Calculated properties

pyrite-type RhSe2 (Pa-3) was studied in DFT (PBE), where its heat of formation equals -0.40 eV per atom.

Within vdW-DF-cx, monoclinic B<sub>5</sub>BaKO<sub>9</sub> (P2<sub>1</sub>/c) is found to have a heat of formation of -2.63 eV per atom.

Within optB86b-vdW, alpha-MoSi<sub>2</sub> is found to have a heat of formation of -0.47 eV per atom. Experimentally, it has a formation enthalpy of -31.48 kcal/mol (298 K).

Within DFT (PBEsol), L12 Pd<sub>3</sub>Y is found to have a heat of formation of -0.87 eV per atom. In the lab, it shows a formation enthalpy of -0.8188 eV/atom (direct synthesis calorimetry).

KNbO3 (Pm-3m) was studied in B3LYP, where its heat of formation equals -2.76 eV per atom. Measurements on KNbO3 (orthorhombic perovskite, Amm2) find a formation enthalpy of -1336 kJ/mol (powder, 298 K, oxide melt solution calorimetry with thermochemical cycle).

Within SCAN, D022 Al<sub>3</sub>V (I4/mmm) is found to have a heat of formation of -0.32 eV per atom. In experiments on Al3V (I4/mmm), the formation enthalpy is -111 kJ/mol (at 298 K, by calorimetry).

rutile (O<sub>2</sub>Ti) was studied in DFT (r2SCAN), where its heat of formation equals -3.33 eV per atom. In the lab, O2Ti (P42/mnm) shows a formation enthalpy of -945 kJ/mol (rutile, 298 K).

Within revPBE+D3, tetragonal NdTe<sub>2</sub> (P4/nmm) is found to have a heat of formation of -1.33 eV per atom.